At the LDA level, DyY (space group R-3m) shows a crystallographic density D_x of 7.312 g/cc, an average nearest-neighbour interatomic distance of 3.426 Å, a lattice parameter a of 3.426 Å, a unit-cell edge length c of 16.86 Å and a minimum nearest-neighbour distance for Y of 3.426 Å.
At the PBE level, MnFeCo6 (space group P4/mmm) (+1.6% biaxial strain in the (110) plane, other dimensions held) (remark: doubtful) shows a magnetization M of 0.95 Bohr magnetons per atom.
According to HSE06@PBE, ordered Mg0.5Cd0.25Zn0.25O (space group P3m1) (P3m1 ordered phase, 10% dissimilar pairs) has a theoretical electronic band gap of 2.03 eV.
According to r2SCAN, TlAg3Se2 (space group C2/m) (-2.4% biaxial strain in the (001) plane) has a longest Se–neighbour distance in the first coordination sphere of 2.782 Å and an out-of-plane strain ε_⊥ for the (001) orientation of 3.789 %.
At the PBEsol level, Al3As2Sb (space group P3m1) shows a single-crystal elastic constant C33 of 126.9 GPa, a single-crystal elastic constant C44 of 30.39 GPa, a ν_H of 0.270, an estimated Vickers hardness (empirical correlation) of 5.256 GPa, a longitudinal wave speed c_L in a polycrystal of 5.321 km/s and a transverse acoustic velocity v_T in polycrystalline form of 2.985 km/s.
At the r2SCAN level, half-Heusler ZrCoAs shows a volume per atom of 16.3 Å3/atom.
According to PBE, D022 tantalum trialuminide ([001] axis strained uniaxially by -1%) has a mean transverse strain ε_trans of 0.168 %.
According to PBEsol, PtCuAl2 (space group P4mm) has a density of states within about 0.2 eV of the Fermi energy of 0.334 states/eV per atom and an avg. Fermi velocity v_F of 8.005 10⁵ m/s.
At the PBEsol level, ordered SnS0.5Se0.5Te (space group C2/m) shows a theoretical electronic band gap of 0.00 eV.
According to MACE-MPA-0 (machine-learned potential), KNbO2S (space group P4mm) (+4.5% biaxial strain in the (001) plane, other dimensions held) has an E(ε) − E(0) of 49.15 meV/atom and a mean in-plane stress σ_∥ (positive = tensile) of 8.377 GPa.
According to PBE, ordered In0.5Al0.5P0.5Sb0.5 (space group P3m1) ((10-10) plane strained biaxially by -2.4%) has a density of states within about 0.2 eV of the Fermi energy of 0.079 states/eV per atom, an E(ε) − E(0) of 10.29 meV/atom and a mean in-plane stress σ_∥ (positive = tensile) of -2.510 GPa.
At the PBE level, La2AlFeO6 (space group P4/mmm) shows a magnetization M of 0.25 Bohr magnetons per atom.
According to r2SCAN, Nb2MoRu9 (space group P4/mmm) has an E_form of -0.11 eV per atom.
At the PBEsol level, ordered InGa0.5Al0.5O3 (space group Cm) ([010] axis strained uniaxially by -3%) shows a longest In–neighbour distance in the first coordination sphere of 2.299 Å and a mean transverse strain ε_trans of 0.792 %.
According to PET-OMat-S (machine-learned potential), LuNiFeO4 (space group R3m) (+2.4% biaxial strain in the (0001) plane) has an E(ε) − E(0) of 10.07 meV/atom and a mean in-plane stress σ_∥ (positive = tensile) of 5.223 GPa.
At the EAM (force field) level, TaMoCuAl5 (space group P4/mmm) (remark: without LO-TO splitting) shows an ω_max(Γ) of 296 1/cm.
At the PET-MAD-S 1.6 (machine-learned potential) level, body-centered tetragonal indium ((001) biaxial strain, ε_∥ = +3.6%, ε_⊥ = 0) shows an E(ε) − E(0) of 14.51 meV/atom and a mean in-plane stress σ_∥ (positive = tensile) of 2.290 GPa.
According to LAK, NaCl-type tin antimonide has a compression modulus of 44 GPa.
At the PBE0@PBE level, BaPbZr2O6 (space group Amm2) shows a theoretical min. direct gap of 5.905 eV.
In experiments on unstrained IrO2 (rutile, P42/mnm), the highest zone-centre phonon is 752 cm⁻¹ (Raman scattering). According to r2SCAN, IrO2 (space group P42/mnm) (+1% uniaxial strain along [001]) (remark: without LO-TO splitting) has an ω_max(Γ) of 755 1/cm.
According to SevenNet-0 (machine-learned potential), LaYO3 (lanthanum yttrium oxide) (space group C2/m) ((001) plane strained biaxially by -1%) has a volume per atom of 15.1 Å3/atom.
Measurements on BiFeO3 (R3c) find an ordered moment of 3.75 μB (R3c, for Fe). At the LDA level, BiFeO3 (space group R3c) shows a density of states within about 0.2 eV of the Fermi energy of 0.663 states/eV per atom, a spin polarization P close to the Fermi level of -66.97 % and a maximum local spin moment of 2.161 μ_B.
According to PBEsol, Lu3GaN4 (space group Pm-3m) has a crystallographic density D_x of 10.92 g/cc, an average nearest-neighbour interatomic distance of 2.313 Å, a lattice parameter a of 4.625 Å and an average of the 6 shortest interatomic distances from the Lu site of 2.313 Å.
According to SCAN, BaCrSb2 (space group I4/mmm) (remark: not the ground state) has a density of states within about 0.2 eV of the Fermi energy of 0.410 states/eV per atom, a spin polarization P close to the Fermi level of 83.65 % and a maximum local spin moment of 3.914 μ_B.
At the WC level, ordered Zr0.5Ti0.5TaIr2Si2 (space group Pm) ((001) plane strained biaxially by -3%) shows a density of states within about 0.4 eV of the Fermi energy of 0.506 states/eV per atom.
According to PBE, Pr4Fe3B6 (space group R-3m) has a volume per atom of 14.9 Å3/atom.
Experimentally, SnO2 (rutile, P42/mnm) has a formation enthalpy of -138.8 kcal/mol. At the PBE+D3(BJ) level, SnO2 (stannic oxide) (space group C2/c) shows an E_form of -1.22 eV per atom.
According to PBE+D4, AuCdGa4 (space group Pmn21) (remark: doubtful: the average over energy may be far from the value at the Fermi level itself, and can even change the other way) has a density of states within about 0.4 eV of the Fermi energy of 0.327 states/eV per atom.
At the PBE level, CaSnZr2O6 (space group Pmm2) (using the SrSnZr2O6 cell parameters) shows a theoretical min. direct gap of 2.974 eV.
At the PBEsol level, a sheet of Hf2ZrSnS8 shows an IP of 6.47 eV.
According to SevenNet-0 (machine-learned potential), Sr2TiRuO6 (space group P4/mmm) ((001) biaxial strain, ε_∥ = -2.25%, ε_⊥ = 0) has an E(ε) − E(0) of 15.48 meV/atom and a mean in-plane stress σ_∥ (positive = tensile) of -9.564 GPa.
According to PBEsol, hexagonal close-packed lutetium has a softest optical mode frequency at q = 0 (negative if unstable) of 72.60 1/cm.